{"formula": "Au(111) slab", "sg": "Fm-3m", "case": "4.7 Å thick", "xc": "LDA", "work function [eV]": 5.87, "measured": "work function = 5.31 eV ((111) face)"}